First-principles data

formula & space group & system & experiment & method & remark & result \\
\hline
Ag$_{5}$Ca & F$\bar{4}$3m & - & - & DFT-LDA & - & density of states N(E) averaged over approximately E$_{F}$ ± 0.4 eV 0.408 states/eV per atom \\
33R-SiC & R3m & -0.5% biaxial strain in the (11-20) plane & - & DFT (PBEsol) & - & strain energy per atom 0.889 meV/atom; avg. in-plane stress (+ = tension) -2.772 GPa \\
Zr2CrMnFe2 & C2/m & - & - & r2SCAN meta-GGA & doubtful & average distance between Mn and its 12 nearest neighbours 2.765 Å; average distance between Fe and its 12 nearest neighbours 2.764 Å \\
Al$_{4}$AsP$_{3}$ & P$\bar{4}$m2 & - & - & revTPSS & - & E$_{f}$ -0.55 eV/atom \\
F$_{6}$HgPb & R$\bar{3}$ & - & - & r2SCAN meta-GGA & - & lowest zone-centre optic mode frequency (negative when imaginary) 67.31 cm⁻¹ \\
AlBGa$_{3}$P$_{5}$ & R3m & - & - & r2SCAN meta-GGA & - & electron effective mass m* 0.22 m0 \\
Cu$_{4}$S$_{3}$Se$_{3}$Zr$_{2}$ & Cm & -4.5% biaxial strain in the (001) plane, other dimensions held & - & r2SCAN meta-GGA & - & average nearest-neighbor distance 2.298 Å; distance from sulfur to the closest atom in its first coordination shell 2.204 Å; d$_{max}$ from S to its first coordination shell 2.741 Å \\
CaHgI2 & R-3m & +3% biaxial strain in the (11-20) plane & - & r2SCAN meta-GGA & - & strain energy per atom 3.768 meV/atom; avg. in-plane stress (+ = tension) 0.437 GPa \\
MoP & P-6m2 & +2% biaxial strain in the (11-20) plane, other dimensions held & - & DFT (PBEsol) & - & electrical resistivity at 300 K 11.9 uOhm cm \\
HfO$_{8}$Ti$_{3}$ & Pm & - & - & HSE06 hybrid DFT & - & calculated band-gap energy 4.58 eV \\
In4NAs3 & Amm2 & - & - & HSE12+SOC & - & V/N 24.5 Å3/atom \\
Al$_{3}$GaN$_{2}$P$_{2}$ & P3m1 & +4.5% biaxial strain in the (0001) plane & - & DFT-LDA & - & lowest zone-centre optic mode frequency (negative when imaginary) 85.17 cm⁻¹ \\
Ge$_{2}$HfO$_{8}$Si & Cmmm & - & - & DFT-LDA & - & calculated direct gap E$_{g}$,dir 2.341 eV \\
Mn2FeSn & P4/mmm & - & Mn2FeSn (alloy, P63/mmc): saturation moment per atom = 1.045 μB (5 K, neutron powder diffraction) & DFT-LDA & - & magnetic moment per atom 1.46 μB per atom \\
CoCuSn$_{4}$ & P4/mmm & - & - & PET-OMat-S (machine-learned potential) & - & K$_{0}$ 62 GPa \\
güggenite (Cu$_{2}$MgO$_{3}$) & - & - & - & r2SCAN meta-GGA & - & E$_{f}$ -1.42 eV/atom \\
Mo$_{4}$Nb$_{3}$ & R3m & - & - & MACE-MPA-0 (machine-learned potential) & - & E$_{f}$ -0.09 eV/atom \\
Pt$_{3}$Ru$_{2}$ & R$\bar{3}$m & +2.4% biaxial strain in the (0001) plane, other dimensions held & - & HSE06 hybrid DFT & - & calculated band-gap energy 0.00 eV \\
Sc3InN4 & P4/mmm & +1% uniaxial strain along [001] & - & HSEsol & - & calculated band-gap energy 1.31 eV \\
CaRuCu2 & R3m & - & - & PET-OMat-S (machine-learned potential) & - & lowest zone-centre optic mode frequency (negative when imaginary) 68.81 cm⁻¹ \\
C$_{2}$Nb$_{3}$P$_{2}$V & P3m1 & - & - & DFT (PBEsol) & without LO-TO splitting & ω$_{max}$(Γ) 636 cm⁻¹ \\
LaO$_{6}$PtSb & P312 & +0.8% biaxial strain in the (0001) plane & - & r2SCAN meta-GGA & - & calculated direct gap E$_{g}$,dir 2.842 eV \\
HfZrN2O & I4mm & at 3 GPa & - & MS0 & - & V/N 17.1 Å3/atom \\
wurtzite indium mononitride & - & - & band gap = 0.7 eV (approximate) & HSE06 hybrid DFT & - & calculated band-gap energy 0.74 eV \\
VPt2S5Se & P3m1 & - & - & TM & - & magnetic moment per atom 0.12 μB per atom \\
PbCd2S2Se & Cmc21 & - & - & OFR2 & - & directionally averaged hole effective mass (harmonic mean) 1.278 m0 \\
Au$_{2}$CaInS$_{4}$ & I$\bar{4}$2m & - & - & BEEF-vdW & - & V/N 22.8 Å3/atom \\
CsRbPb2STe2 & Cm & - & - & vdW-DF3-opt2 & - & electron effective mass m* 0.56 m0 \\
Mo3Rh2Pt & P4/mmm & - & - & HSE06 hybrid DFT & without LO-TO splitting & ω$_{max}$(Γ) 245 cm⁻¹ \\
GeSi & P6$_{3}$/mmc & - & - & GFN1-xTB (tight binding) & - & V/N 18.6 Å3/atom \\
Hf$_{5}$In$_{3}$Mg$_{3}$Zr & P$\bar{1}$ & - & - & DFT (PBEsol) & - & E$_{f}$ -0.11 eV/atom \\
CuPtSr & P$\bar{6}$m2 & on the lattice of SrPtZn & - & vdW-DF-C09 & - & density of states N(E) averaged over approximately E$_{F}$ ± 0.2 eV 0.352 states/eV per atom; mean magnitude of the group velocity on the Fermi surface 7.155 10⁵ m/s \\